First-principles data

With DFT-r2SCAN, we obtain for MgZnGa (No. 12) a volume of 17.5 Å³/atom.
With GFN1-xTB (tight binding), we obtain for Al5NP4 (No. 44) a volume of 19.5 Å³/atom.
Calculations on Cu2RhI6 (No. 148) with r²SCAN+D3(BJ) yield a volume of 29.4 Å³/atom.
Calculations on Y3ScAl2In2N8 (P2/m) with MACE-MPA-0 (machine-learned potential) yield a volume of 12.3 Å³/atom.
With DFT (LDA), we obtain for Al2Se3 (No. 36) a volume of 22.2 Å³/atom. Experiment gives Al2Se3 (Cc) a volume of 24.63 Å³/atom (diffraction).
With DFT-PBEsol, we obtain for YZrHCl (No. 160) a volume of 19.0 Å³/atom.
With DFT-HSE06, we obtain for Ta2W2Ir (No. 139) a volume of 16.3 Å³/atom.
With rev-vdW-DF2, we obtain for In2TeSe (No. 10) a volume of 33.3 Å³/atom.
Calculations on Sc4Rh5In (P4/mmm) with DFT-r2SCAN yield a volume of 16.5 Å³/atom.
Calculations on Heusler TaCo2Ga with PET-OMat-S (machine-learned potential) yield a volume of 13.2 Å³/atom. Experiment gives it a volume of 12.99 Å³/atom (diffraction).
With MACE-MPA-0 (machine-learned potential), we obtain for Co2Pt2Ni3 (No. 12) a volume of 12.7 Å³/atom.
With DFT-HSE06, we obtain for Ca3Bi3As2PSe2S (No. 1) a volume of 26.3 Å³/atom.
Calculations on Sr5CaSeTe5 (No. 8) with DFT-HSE06 yield a volume of 35.6 Å³/atom.
With PET-MAD-S 1.6 (machine-learned potential), we obtain for low cristobalite (SiO2) a volume of 14.4 Å³/atom. Experimentally, it has a volume of 14.27 Å³/atom (296 K, diffraction).
Calculations on ZnAl2SnN4 (No. 6) with PET-OMat-S (machine-learned potential) yield a volume of 12.2 Å³/atom.
With DFT-r2SCAN, we obtain for WNbSi2P2 (No. 99) a volume of 14.7 Å³/atom.